Calculated properties

| Crystal | Space group | System | Method | Remark | Result | measured |
|---|---|---|---|---|---|---|
| Ti3V2N5 | R-3m, no. 166 | [0001] axis strained uniaxially by +1% | r²SCAN | - | lattice constant a 2.957 Å; lattice constant c 36.49 Å; density 5.688 g/cm³; mean distance to the nearest neighbour 2.091 Å; shortest distance from N to its first shell of neighbours 2.081 Å; longest distance from N to its first shell of neighbours 2.121 Å | - |
| FeNi3B2 | Fmm2, no. 42 | +3% strain along [010], no Poisson relaxation | AM05 | not the ground state | calculated band gap 0.0 eV | - |
| hafnium oxide | Pbcn, no. 60 | - | GGA-PBE | - | volume 12 Å³/atom | HfO2 (P21/c): volume 11.53 Å³/atom (diffraction) |
| TiRhAl2 | Pmc2_1, no. 26 | - | SCAN | - | density of states within about 0.2 eV of the Fermi level 0.800 states/eV per atom | - |
| PtPdAu2 | P2/m, no. 10 | - | DFT-LDA | doubtful: the average over energy may be far from the value at the Fermi level itself, and can even change the other way | density of states within about 0.4 eV of the Fermi level 0.626 states/eV per atom | - |
| PbCaZrHfO6 | F-43m | - | GGA-PBE | - | density 7.143 g/cm³; mean distance to the nearest neighbour 2.239 Å; lattice constant a 8.291 Å; mean distance from the Hf site to its 6 nearest neighbours 2.064 Å | - |
| FeCoPtNi | Pmmm, no. 47 | [010] axis strained uniaxially by -1% | DFT-LDA | - | volume 12 Å³/atom | - |
| B2NSb | P3m1, no. 156 | pressure: 2 GPa | rev-vdW-DF2 | doubtful: the average over energy may be far from the value at the Fermi level itself, and can even change the other way | density of states within about 0.4 eV of the Fermi level 0.265 states/eV per atom | - |
| AlSn | P-6m2 | -4.5% uniaxial strain along [0001], other dimensions held | DFT-LDA | - | density of states within about 0.2 eV of the Fermi level 0.352 states/eV per atom; uniaxial stress, positive in tension -6.584 GPa | - |
| ordered CdSe0.25S0.25Te0.5 | Pm, no. 6 | -1.2% (001) biaxial strain | GGA-PBEsol | - | energy relative to the unstrained cell 2.044 meV/atom; mean in-plane stress, positive in tension -0.791 GPa | - |
| NaCl-type tin arsenide | - | - | r²SCAN | - | volume 24 Å³/atom | - |
| wurtzite aluminum nitride | P6_3mc, no. 186 | +2.4% (11-20) biaxial strain | PBE+D3 | - | volume 11 Å³/atom | unstrained AlN (P63mc): volume 10.43 Å³/atom (diffraction) |
| HgPbSTe | R3m, no. 160 | - | MACE-MPA-0 (machine-learned potential) | doubtful: it relaxed to a cell whose proportions differ from the given one's by over 8%; without LO-TO splitting | highest zone-center phonon 200 cm-1 | - |
| ordered Sr0.5Ca0.5Mo0.5W0.5O4 | I-4, no. 82 | ε_biax = +3% in the (001) plane, all other strains zero | PET-MAD-S 1.6 (machine-learned potential) | - | energy relative to the unstrained cell 13.94 meV/atom; mean in-plane stress, positive in tension 4.912 GPa | - |
| Fe2PtNi | R-3m, no. 166 | - | SevenNet-0 (machine-learned potential) | - | elastic constant C44 31.54 GPa; Poisson's ratio (Hill average) 0.405; longitudinal speed of sound in a polycrystal 4.595 km/s; transverse speed of sound in a polycrystal 1.833 km/s; elastic Debye temperature 262.9 K | - |
| ordered Cs0.5Rb0.5Br | P4/mmm, no. 123 | - | HSE | - | calculated smallest direct gap 5.487 eV | - |
| SnZnO2 | R3m, no. 160 | - | GGA-PBEsol | - | lowest optical phonon at the zone centre (negative if imaginary) 51.12 cm⁻¹ | - |
| lanthanum diiodide | - | 2D sheet | r²SCAN | - | work function 3.8 eV | - |
| Pd2GeSi | Pmc21 | +3.6% shear strain between [001] and [100] | PBE+SOC | - | density of states within about 0.2 eV of the Fermi level 0.283 states/eV per atom | - |
| NiCu3 | Pm-3m | on the lattice of PtCu3 | GGA-PBEsol | - | calculated band gap 0.0 eV | unstrained Cu0.75Ni0.25 (alloy, Fm-3m): band gap 0 eV (metallic, no gap) |
| ThNi2P2 | P4/nmm, no. 129 | +0.75% (100) biaxial strain | r2SCAN+rVV10 | - | density of states within about 0.2 eV of the Fermi level 0.418 states/eV per atom | - |
| Zr2CuSe4 | Fd-3m, no. 227 | - | GGA-PBE | - | density of states within about 0.4 eV of the Fermi level 0.379 states/eV per atom | - |
| double perovskite cesium sodium lanthanum chloride | - | - | r²SCAN | - | calculated smallest direct gap 5.406 eV | - |
| Sr2BiVO6 | I4mm, no. 107 | - | r²SCAN | - | magnetic moment 0.0 μB/atom | - |
| RhNiAl2 | P4/mmm, no. 123 | pressure: 6 GPa | GGA-PBE | - | calculated band gap 0.0 eV | - |
| HfWO5 | Pmn21 | at 4 GPa | TPSS | - | volume 14 Å³/atom | - |
| Al2PAs | R3m | at 8 GPa | DFT-LDA | - | hole mass (harmonic mean over directions) 0.298 m_e | - |
| Ni5Hg2GaC2 | P4/mbm, no. 127 | - | GGA-PBE | - | volume 12 Å³/atom | - |
| ordered Ba0.5Ca0.5RuO3 | P4/mmm, no. 123 | - | GGA-PBE | - | spin polarisation near the Fermi level -4.75 % | - |
| indium disilicate | C2/m, no. 12 | +2.4% strain along [100], no Poisson relaxation | HSE06@PBE | - | calculated band gap 4.5 eV | - |
| Al2NP | P3m1, no. 156 | - | GGA-PBE | - | elastic constant C44 50.05 GPa; Poisson's ratio (Hill average) 0.276; Vickers hardness (empirical estimate) 8.456 GPa; longitudinal speed of sound in a polycrystal 8.249 km/s; transverse speed of sound in a polycrystal 4.589 km/s; elastic Debye temperature 611.0 K | - |
| ordered TiGa0.25Al0.75 | Pmmm, no. 47 | - | DFT-LDA | - | calculated band gap 0.0 eV | - |